Simulation summary

Within DFT (PBE), a free-standing 2D crystal of TaVNb2S8 (-1.2% biaxial strain in its plane) is found to have a work function of 5.39 eV.
Within DFT (PBE), InGa2Al3N6 (space group #156) (-0.8% biaxial strain in the (10-10) plane) is found to have a volume of 11.7 Å³/atom.
MgPb2S2Se (space group #44) was studied in MACE-MPA-0 (machine-learned potential), where its lowest optical phonon at the zone centre (negative if imaginary) equals -131.7 cm⁻¹.
magnesite (MgCO3) (space group R-3c) (+3% biaxial strain in the (0001) plane) was studied in HSE06@PBE, where its theoretical band gap equals 7.12 eV.
h-BN (space group P63/mmc) (started as P63/mmc) was studied in vdW-DF-C09, where its shear modulus (Hill average) equals 105.5 GPa, its Young's modulus (Hill average) equals 260.5 GPa and its energy relative to the P-6m2 structure equals 2.66 meV/atom. In experiments on it, the Young's modulus is 85.495 GPa (hexagonal, ceramic, 298 K, hot-pressed, parallel to pressing). In experiments on BN (cubic (c-BN), F-43m), the shear modulus is 405 GPa.
Within DFT (PBEsol), Ag2NiGeO4 (space group #25) (-1% biaxial strain in the (001) plane) is found to have a volume of 11.6 Å³/atom.
Within DFT (PBEsol), TaC (space group #216) is found to have an energy of formation of -0.05 eV/atom. Experimentally, TaC (phase not stated) has a formation enthalpy of -144.1 kJ/mol (single crystal, 298.15 K, extrapolated to x = 1 from TaC_x data, oxygen bomb calorimetry).
Within DFT-LDA, HgTe (space group #216) is found to have an energy of formation of -0.14 eV/atom. When it is measured, the formation enthalpy is -33.9 kJ/mol (298 K).
La3V3Tl2C2 (space group #115) was studied in r2SCAN meta-GGA, where its net moment equals 0.62 μB/atom.
Within r2SCAN meta-GGA, GaP (space group R-3m) (+1% biaxial strain in the (11-20) plane, other dimensions held) is found to have a theoretical band gap of 0.95 eV. In the lab, unstrained GaP (phase not stated) shows a band gap of 2.26 eV (near room temperature).
Si6Ge5Sn (space group #156) (+2% uniaxial strain along [0001]) was studied in PW91, where its density of states within about 0.4 eV of the Fermi level equals 0.085 states/eV per atom.
Within DFT (PBE), Ga3AlSb3As (space group #38) (+2.4% biaxial strain in the (001) plane) is found to have a longest distance from Sb to its first shell of neighbours of 2.732 Å and a strain normal to the (001) plane of -2.206 %.
Within DFT (PBE), LaPb2TaO6 (space group #25) is found to have a density of 7.597 g/cm³, a mean distance to the nearest neighbour of 2.099 Å, a lattice constant a of 3.994 Å, a lattice constant b of 8.081 Å, a lattice constant c of 5.623 Å and a mean distance from the La site to its 6 nearest neighbours of 2.514 Å.
Within DFT (PBEsol), epsilon-TiH2 (space group #139) is found to have an elastic constant C13 of 127.1 GPa, an elastic constant C33 of 169.6 GPa, an elastic constant C44 of 21.03 GPa, a Poisson's ratio (Hill average) of 0.420, a longitudinal speed of sound in a polycrystal of 6.827 km/s and a transverse speed of sound in a polycrystal of 2.542 km/s.
Within PET-OMat-S (machine-learned potential), CoAgCu (space group Imm2) (at 3 GPa) is found to have a volume of 13.3 Å³/atom.
Ba2TiSnO6 (space group #123) (-1.2% uniaxial strain along [001]) was studied in DFT (PBE), where its mean electron mass equals 0.39 m_e.
1T-PtSe2 (space group P-3m1) was studied in vdW-DF-cx, where its bulk modulus equals 59 GPa.
GaAl4P5 (space group #44) (at 0.5 GPa) was studied in HSE06@PBE, where its theoretical smallest direct gap equals 2.330 eV.
arsenopyrite (FeAsS) (-2.25% biaxial strain in the (001) plane) was studied in r2SCAN meta-GGA (remark: doubtful), where its hole mass (harmonic mean over directions) equals 1.475 m_e.
cubic Ag2O (space group #224) was studied in DFT (PBE), where its density equals 6.870 g/cm³, its mean distance to the nearest neighbour equals 2.087 Å, its lattice constant a equals 4.821 Å and its mean distance from the Ag site to its 2 nearest neighbours equals 2.087 Å. Experiment gives it a density of 7.14 g/cm³ (298 K) and a = 4.736 Å (cuprite type, 298 K).
GeSi3 (space group #31) (-1.5% biaxial strain in the (010) plane) was studied in SevenNet-l3i5 (machine-learned potential), where its lowest optical phonon at the zone centre (negative if imaginary) equals 104.9 cm⁻¹.
HfS2 (space group Fd-3m) (+2% biaxial strain in the (111) plane) was studied in DFT (PBE), where its theoretical band gap equals 0.65 eV. Experiment gives unstrained HfS2 (P-3m1) a band gap of 1.7 eV.
InGa4AlP6 (space group #156) was studied in DFT (PBE), where its density equals 3.859 g/cm³, its mean distance to the nearest neighbour equals 2.401 Å, its lattice constant a equals 3.934 Å, its lattice constant c equals 19.48 Å and its mean distance from the P site to its 4 nearest neighbours equals 2.419 Å.
Within r2SCAN meta-GGA, Ru9Rh (space group #187) (-1.2% biaxial strain in the (0001) plane) is found to have a volume of 13.3 Å³/atom.
Sr2LaTaO6 (space group #148) was studied in DFT (PBEsol), where its lowest optical phonon at the zone centre (negative if imaginary) equals 76.47 cm⁻¹, its mean electronic relative permittivity equals 4.491, its long-wavelength refractive index (mean over directions) equals 2.119 and its birefringence (extraordinary less ordinary index) equals -0.024.
Tl2LiInCl6 (space group P-3m1) (+2% uniaxial strain along [0001], other dimensions held) was studied in HSE06@PBE, where its theoretical smallest direct gap equals 4.921 eV.
Within HSE06 hybrid DFT, SiGe (space group #156) is found to have a theoretical band gap of 1.06 eV. Experiment gives Si0.5Ge0.5 (alloy, amorphous) an optical gap of 1.45 eV (film, hydrogenated a-Si,Ge:H, about 50 at.% Ge, glow discharge, Tauc plot).
Be2Ir4GaAl (space group #166) (+1.6% biaxial strain in the (0001) plane) was studied in r2SCAN meta-GGA, where its volume equals 12.6 Å³/atom.
Within DFT (PBE), Li2Ga (space group #194) is found to have a density of states within about 0.2 eV of the Fermi level of 0.342 states/eV per atom, a Drude plasma energy (mean over directions) of 6.481 eV, a Drude plasma energy (in the basal plane) of 6.238 eV, a Drude plasma energy (along c) of 6.942 eV, a resistivity times mean free path, ρλ (mean over directions) of 10.36 10⁻¹⁶ Ω m² and a resistivity times mean free path, ρλ (in the basal plane) of 11.02 10⁻¹⁶ Ω m².
Within DFT (PBEsol), NaCaLaCl6 (space group #149) is found to have an energy of formation of -2.29 eV/atom.
Within DFT (PBEsol), Ag3GaO3 (space group R32) is found to have a volume of 14.4 Å³/atom.
Within DFT (PBE), CoTi2Al (space group R3m) (remark: doubtful) is found to have a density of states within about 0.2 eV of the Fermi level of 1.009 states/eV per atom.